Calculated properties

Task: estimate the HSE06 result for the (0001) face of ordered WSe0.5S1.5 (P-6m2) (top layer S, then W, S, S, W, S and Se, from the bulk band edges).
Answer: electron affinity 4.0 eV

Q: What does r²SCAN give for the (100) surface of MgNi3C (Pm-3m) (ending in Ni2C over MgNi)?
A: The vacuum work function is 5.3 eV.

Q: What does r2SCAN with HSE06 band edges give for the Y self-interstitial (Y_i) in YWN3 (yttrium tungsten nitride) (P2_1/m) (in equilibrium with the phases into which the crystal would decompose)?
A: The charge-state +3 formation energy (E_F at the VB maximum) is -2.22 eV, the charge-state +2 formation energy (E_F at the VB maximum) is -0.47 eV, the charge-state +1 formation energy (E_F at the VB maximum) is 1.60 eV and the charge-state 0 formation energy (E_F at the VB maximum) is 3.68 eV.

Task: estimate the r2SCAN+rVV10 result for C6H6Cl2KNO3S (P2_1/c).
Answer: mean atomic volume 12 Å^3/atom
Measurements on C6H6Cl2KNO3S (P21/c) find a volume of 13.06 Å³/atom (293 K, diffraction).